Fe<sub>2</sub>Tl<sub>7</sub>F<sub>11</sub> (space group Amm2) / r2SCAN+U / formation energy -2.07 eV per atom
FeNaF<sub>3</sub> (space group R-3) / HSE06 / calculated least direct gap 3.86 eV
IrTa<sub>2</sub>B<sub>3</sub> (space group Cmcm) / PBE / magnetic moment 0.00 μB per atom
BeNa<sub>2</sub>Ge<sub>3</sub> (space group Pmm2) / r2SCAN+rVV10 / formation energy -0.08 eV per atom
Re<sub>3</sub>W<sub>2</sub>B<sub>2</sub> (space group C2/c) / r²SCAN / density 18.10 g/cm³ / energy above competing phases 44 meV/atom / cohesive energy 7.50 eV/atom / states at Fermi level 0.38 per eV per atom
Cs2EuMg2Te4 (space group Ima2) / PBE / largest atomic moment 6.88 μB / magnetisation 0.21 T / lead of parallel spins over the best other order 0.0 meV per magnetic atom
CrLi<sub>2</sub>F<sub>4</sub> (space group P4/mcc) / r2SCAN+U / volume 14.2 Å³ per atom
Au<sub>3</sub>KS<sub>2</sub> (space group P6<sub>3</sub>/mmc) / HSEsol / calculated least direct gap 1.76 eV / density 5.88 g/cm³ / energy above competing phases 60 meV/atom
AlBiO<sub>3</sub> (space group R3m) / r²SCAN / density 8.40 g/cm³ / cohesive energy 5.14 eV/atom; vs measured: AlBiO3 (perovskite, R3c): density = 8.201 g/cm³ (from unit-cell volume)
Pb<sub>3</sub>P<sub>2</sub>O<sub>8</sub> (space group C2/m) / r2SCAN+rVV10 / calculated band gap 3.49 eV
FeLi<sub>3</sub>F<sub>6</sub> (space group R-3), transition: Curie / r2SCAN linear response / Curie-Weiss temperature by linear response -7 K
LaCaCsTe<sub>3</sub> (space group Cmcm) / PBE / magnetic moment 0.00 μB per atom
Ca<sub>3</sub>Tl<sub>4</sub>F<sub>12</sub> (space group R-3m) / r²SCAN / density 5.55 g/cm³ / energy above competing phases 55 meV/atom / cohesive energy 4.32 eV/atom
BaCo3V2O8(OH)2 (space group R-3m) / r2SCAN+U / density 4.51 g/cm³
TaBiO<sub>3</sub>Te (space group P2<sub>1</sub>/m) / r²SCAN / volume 20.6 Å³ per atom
TaLaO<sub>4</sub> (space group P2/c) / r²SCAN / volume 13.8 Å³ per atom; vs measured: TaLaO4 (Cmc21): volume = 13.72 Å³/atom (diffraction)
Al<sub>3</sub>AgTe<sub>5</sub> (space group P-4) / r2SCAN+rVV10 / formation energy -0.37 eV per atom
I<sub>2</sub>O<sub>5</sub> (space group Pc) / HSE06 / calculated least direct gap 4.46 eV
KRbCsTe<sub>3</sub> (space group Amm2) / r2SCAN+rVV10 / density 3.78 g/cm³ / energy above competing phases 39 meV/atom / cohesive energy 2.68 eV/atom
hexagonal Al<sub>4</sub>SiC<sub>4</sub> / r²SCAN / bulk modulus 180 GPa; vs measured: bulk modulus = 182 GPa (powder, 295 K, energy-dispersive synchrotron X-ray diffraction to 6 GPa)
S<sub>2</sub>O<sub>7</sub>I<sub>6</sub>Cl<sub>4</sub> (space group P1) / r2SCAN+D4 / formation energy -0.61 eV per atom
NiMnO3 (space group Cmcm) / r2SCAN+rVV10 / formation energy -1.58 eV per atom
Ag<sub>3</sub>Mg<sub>4</sub> (space group P6<sub>3</sub>/m) / r²SCAN / formation energy -0.14 eV per atom
WVZr (space group Cmcm) / PBE / bulk modulus 179 GPa
CsRbCr2F6 (space group P4/m) / r²SCAN / density 4.53 g/cm³ / energy above competing phases 60 meV/atom / cohesive energy 4.25 eV/atom
Mn<sub>3</sub>ScB<sub>2</sub> (space group P6/mmm) / r²SCAN / volume 11.4 Å³ per atom
wakefieldite (VYO<sub>4</sub>) / r2SCAN+D3 / volume 13.2 Å³ per atom; vs measured: volume = 13.28 Å³/atom (diffraction)
NiRb<sub>2</sub>O<sub>2</sub> (space group I4/mmm) / r2SCAN+rVV10 / formation energy -1.32 eV per atom
PdNiRb<sub>2</sub>F<sub>6</sub> (space group I4/mmm) / r2SCAN+U / largest atomic moment 1.70 μB / magnetisation 0.00 T / lead of parallel spins over the best other order -15 meV per magnetic atom
FeNaOSe (space group Pna2<sub>1</sub>) / r²SCAN / volume 19.4 Å³ per atom
TiUBa<sub>2</sub>O<sub>6</sub> (space group I4/mmm) / r2SCAN+U / magnetic moment 0.00 μB per atom
LaAuSn (space group F-43m), no spin / r²SCAN / shear modulus 30 GPa / Young's modulus 80 GPa